With HSE12, we obtain for Tl-site In in PdTl2F6 (P-3m1) (substitution level 1/6) a calculated largest energy gap near the Fermi level of 3.129 eV and a calculated energy gap between occupied and unoccupied states of 3.129 eV.
With HSE, we obtain for Ga-site In (site 1 of 2) in Ga3Al4As7 (I-4m2) (substitution level 1/6) a calculated largest energy gap near the Fermi level of 1.911 eV and a calculated energy gap between occupied and unoccupied states of 1.911 eV.
Calculations on Te (P212121) with HSE yield a calculated largest energy gap near the Fermi level of 1.337 eV and a calculated energy gap between occupied and unoccupied states of 1.337 eV. In the lab, Te (hexagonal, P3121) shows a band gap of 0.33 eV.
Calculations on In-site Pd (site 2 of 2) in gamma-InSe (R3m) (substitution level 1/14) with B1WC yield a calculated largest energy gap near the Fermi level of 0.394 eV, a calculated energy gap between occupied and unoccupied states of 0.000 eV, a total spin moment per cell of 1 μB and a largest atomic spin magnetic moment of 0.338 μB. Experiment gives undoped InSe (γ, R3m) a band gap of 1.26 eV (single crystal, 300 K, direct).
Calculations on a sheet of PdSe6I2 with HSE06+D3(BJ) yield a calculated largest energy gap near the Fermi level of 1.970 eV and a calculated energy gap between occupied and unoccupied states of 1.970 eV.
With DFT-LDA, we obtain for CdSnO3 (R32) a calculated largest energy gap near the Fermi level of 0.337 eV and a calculated energy gap between occupied and unoccupied states of 0.337 eV. As measured, CdSnO3 (Pnma) has a band gap of 3.0 eV (powder).
With HSE, we obtain for Si-site As (site 2 of 5) in GeSi7 (Pmm2) (substitution level 1/28) a calculated largest energy gap near the Fermi level of 0.683 eV and a calculated energy gap between occupied and unoccupied states of 0.000 eV.
Calculations on As-site Sb in Al4P3As (P3m1) (substitution level 1/4) with HSE yield a calculated largest energy gap near the Fermi level of 1.910 eV and a calculated energy gap between occupied and unoccupied states of 1.910 eV.
Calculations on In-site Cd in AuCuIn2Te4 (I-42m) (substitution level 1/8) with HSE yield a calculated largest energy gap near the Fermi level of 0.470 eV and a calculated energy gap between occupied and unoccupied states of 0.000 eV.
With HSE, we obtain for Sc3In3Ga2N8 (Pm) a calculated largest energy gap near the Fermi level of 2.392 eV and a calculated energy gap between occupied and unoccupied states of 2.392 eV.
With HSE, we obtain for a neutral Cd interstitial in Cd2HgO3 (Cm) (30-atom cell) a calculated largest energy gap near the Fermi level of 1.279 eV and a calculated energy gap between occupied and unoccupied states of 1.279 eV.
With DSH, we obtain for Ta-site Co in beta-TaNO (P21/c) (substitution level 1/8) (remark: doubtful) a calculated largest energy gap near the Fermi level of 1.626 eV. When undoped TaNO (P21/c) is measured, the band gap is 2.5 eV.
Calculations on Zr-site La in reidite (ZrSiO4) (substitution level 1/4) with sX-LDA yield a calculated largest energy gap near the Fermi level of 4.402 eV, a calculated energy gap between occupied and unoccupied states of 0.672 eV, a total spin moment per cell of 1 μB and a largest atomic spin magnetic moment of 0.433 μB. In the lab, undoped ZrSiO4 (body-centred tetragonal, I41/amd) shows a band gap of 6.5 eV (approximate experimental value).
Calculations on Cu3NbS3Se (R3m) with GGA-PBEsol yield a calculated largest energy gap near the Fermi level of 1.533 eV and a calculated energy gap between occupied and unoccupied states of 1.533 eV.
With HSE, we obtain for a neutral In vacancy (site 1 of 2) in BaIn2Te4 (P4/nbm) (28-atom cell) a calculated largest energy gap near the Fermi level of 0.570 eV, a total spin moment per cell of 1 μB and a largest atomic spin magnetic moment of 0.211 μB.
With r2SCAN+D3(BJ), we obtain for a neutral Se vacancy (site 2 of 5) in In5Ga3Te3Se5 (P1) (32-atom cell) a calculated largest energy gap near the Fermi level of 0.364 eV and a calculated energy gap between occupied and unoccupied states of 0.364 eV.
With HISS, we obtain for Ge substituting for Sb (site 2 of 2) in Rb3KAg2Sb2 (Pm) (1 in 8) (remark: doubtful) a calculated largest energy gap near the Fermi level of 0.973 eV.
With RS-DDH, we obtain for CsNO2 (P3121) a calculated largest energy gap near the Fermi level of 6.559 eV and a calculated energy gap between occupied and unoccupied states of 6.559 eV.
Calculations on Si-site Au (site 2 of 2) in two-layer pseudowollastonite (CaSiO3) (C2/c) (substitution level 1/6) with DD-r2SCANH (remark: doubtful) yield a calculated largest energy gap near the Fermi level of 3.864 eV.
Calculations on a neutral P vacancy (site 2 of 2) in Al4NP2As (Pmm2) (32 atoms/cell) with HSE yield a calculated largest energy gap near the Fermi level of 0.538 eV, a calculated energy gap between occupied and unoccupied states of 0.538 eV, a total spin moment per cell of 1 μB and a largest atomic spin magnetic moment of 0.032 μB.
With DSH, we obtain for In4Se3S (R3m) a calculated largest energy gap near the Fermi level of 1.591 eV and a calculated energy gap between occupied and unoccupied states of 1.591 eV.
Calculations on a neutral O vacancy (next to 1 V) in SrV2O5 (P21/m) (32 atoms/cell) with DD-r2SCANH yield a calculated largest energy gap near the Fermi level of 2.124 eV, a calculated energy gap between occupied and unoccupied states of 2.124 eV, a total spin moment per cell of 2 μB and a largest atomic spin magnetic moment of 1.922 μB.
Calculations on Cd-site Hg in Cu2CdGeSSe3 (P1) (substitution level 1/5) with HSE yield a calculated largest energy gap near the Fermi level of 0.985 eV and a calculated energy gap between occupied and unoccupied states of 0.985 eV.
Calculations on P substituting for Se (site 1 of 2) in Ba2SiSSe3 (P21/m) (8.33% P) with HSE yield a calculated largest energy gap near the Fermi level of 1.842 eV, a calculated energy gap between occupied and unoccupied states of 1.266 eV, a total spin moment per cell of 1 μB and a largest atomic spin magnetic moment of 0.405 μB.